Calculated properties

When InCoMn₂ (F4̄3m) is calculated with DFT-PBEsol (remark: doubtful), the atomic volume is 13.3 Å³/atom.

We ran AM05 on K2NiF4-type strontium orthostannate (I4/mmm) (at p = 3 GPa) and found that its calculated band gap is 3.04 eV. Experiment gives Sr2SnO4 (Cmce) at ambient pressure an optical gap of 4.6 eV (roughly, at an unstated temperature, by optical absorption).

We ran rVV10 on GeBi2Te4 (R-3m) (+1% biaxial strain in the (10-10) plane) and found that its m_e* is 0.13 mₑ.

We ran HSE06+D3 on YAlCl6 (C2) (+1% biaxial strain in the (001) plane) and found that its atomic volume is 27.5 Å³/atom.

When NiIrFeV (Pmmm) (+0.5% equibiaxial strain in (001)) is calculated with DFT-PBEsol (remark: doubtful), the magnetic moment is 0.40 μB/atom.

When manganese mononitride (I4/mmm) (+1% equibiaxial strain in (100)) is calculated with DFT-HSE06, the calculated band gap is 0.00 eV.

We ran DFT-r2SCAN on Rh₁₂NbHf₃ (Im3̄m) (at p = 6 GPa) and found that its unit-cell edge length a is 7.744 Å, its crystal density is 13.32 g/cm^3, its mean nearest-neighbour distance is 2.724 Å, its shortest Rh nearest-neighbour distance is 2.720 Å, its longest Rh–neighbour distance in the first coordination sphere is 2.755 Å and its volume change is -2.253 %.

We ran rev-vdW-DF2 on LiHTe (Pmc2₁) (+1.5% equibiaxial strain in (100)) and found that its atomic volume is 23.2 Å³/atom.